| formula | symmetry | case | experiment | method | remark | net spin moment [μB/atom] |
|---|---|---|---|---|---|---|
| MnCoAs$_4$ | P2/m | - | - | rVV10 | - | 0.14 |
| FeNbF$_6$ | Fm$\bar{3}$m | - | - | WC | - | 0.38 |
| KOsF$_6$ | R$\bar{3}$ | - | - | r²SCAN | - | 0.38 |
| MnCo$_2$Al | Fm$\bar{3}$m | -0.8% (001) biaxial strain | unstrained MnCo2Al (Fm-3m): saturation moment per atom 0.99 μB (polycrystal, 5 K, SQUID magnetometry) | r²SCAN-L | - | 1.01 |
| MnZnSe$_2$ | P$\bar{4}$m2 | - | - | HSEsol | not the ground state | 1.25 |
| stannite Cu2MnSnS4 | I-42m | +1.5% biaxial strain in the (110) plane | unstrained Cu2MnSnS4 (I-42m): saturation moment per atom 0.5875 μB (in a saturating field, 1.4 K, vibrating-sample magnetometry) | BEEF-vdW | - | 0.62 |
| Fe2CoGe | P4/mmm | - | Fe2CoGe (F-43m): saturation moment per atom 1.25 μB (polycrystal, 5 K, SQUID magnetometry at 5 T) | BEEF-vdW | - | 1.33 |
| HfVSi$_2$O$_7$ | C2 | - | - | PBEsol+SOC | - | 0.27 |
| Ni$_5$Au | P4/mmm | - | - | BLYP | - | 0.48 |
| NiNO2F6 | Cmmm | at 1.5 GPa | - | HSE06+D3(BJ) | - | 0.10 |
| ReTiMo$_2$Te$_8$ | Pmm2 | - | - | LDA | - | 0.00 |
| SrMoF$_6$ | C2/m | -0.75% (100) biaxial strain | - | r²SCAN | doubtful: it relaxed to a cell whose proportions differ from the given one's by over 8% | 0.25 |
| FeAu$_7$ | Fm$\bar{3}$m | - | - | HSE06 | not the ground state | 0.44 |
| PdNiSb | F$\bar{4}$3m | in the AuNiSb lattice | - | GGA-PBEsol | - | 0.00 |
| MnCo | Pm-3m | +3.6% biaxial strain in the (110) plane | - | GGA-PBEsol | - | 2.01 |
| MgFe2O3 | Immm | - | - | TM | - | 1.33 |